According to PBEsol+U, perovskite CoKF3 (No. 221) (at the r2SCAN+D4 geometry) (remark: on the structure from r²SCAN+D4, of the electrons alone, at long wavelengths) has an optical index n of 1.60 and a birefringence δ of 0.000. In the lab, CoKF3 (Pm-3m) shows a refractive index of 1.468 (powder, at 589 nm, grain immersion).
According to PBEsol, Ga5Y3O12 garnet (remark: of the electrons alone, at long wavelengths) has an optical index n of 2.05 and a birefringence δ of 0.000. In experiments on it, the refractive index is 1.91 (garnet, at 1060 nm).
At the r2SCAN+D3 level, Al2MgO4 spinel (No. 227) (remark: of the electrons alone, at long wavelengths) shows an optical index n of 1.70 and a birefringence δ of 0.000. In experiments on Al2MgO4 (Fd-3m), the refractive index is 1.719 (spinel, at 589 nm, natural mineral).
According to r2SCAN+U with independent particles and r2SCAN+U's gap, at long wavelengths, cubic spinel Cr2CdO4 (r2SCAN+U relaxed structure) has an optical index n of 2.24 and a birefringence δ of 0.000.
According to LDA, zinc-blende GaP (F-43m) (remark: of the electrons alone, at long wavelengths) has an optical index n of 3.26 and a birefringence δ of 0.000. In the lab, it shows a refractive index of 3.2 (298 K).
At the HSE06 level, NiO (Fm-3m) (on the r2SCAN+D4 structure) (remark: on the structure from r²SCAN+D4, of the electrons alone, at long wavelengths) shows an optical index n of 2.26 and a birefringence δ of 0.000. As measured, NiO (Fm-3m) has a refractive index of 2.37 (at 671 nm) and a size of the birefringence of 0.003 (at 590 nm, thin layer, single antiferromagnetic domain below Néel temperature, optic axis [111], approximate).
At the HSE06 level, Bi3FeMo2O12 (C2/c) (on the r2SCAN+rVV10 structure) (remark: on the structure from r²SCAN+rVV10, of the electrons alone, at long wavelengths) shows an optical index n of 2.28 and a birefringence δ of 0.0967.
According to PBE, BaTi4O9 (Pmmn) (remark: of the electrons alone, at long wavelengths) has an optical index n of 2.38 and a birefringence δ of 0.0631. In the lab, it shows a refractive index of 2.38 (orthorhombic, at 589 nm, least principal value).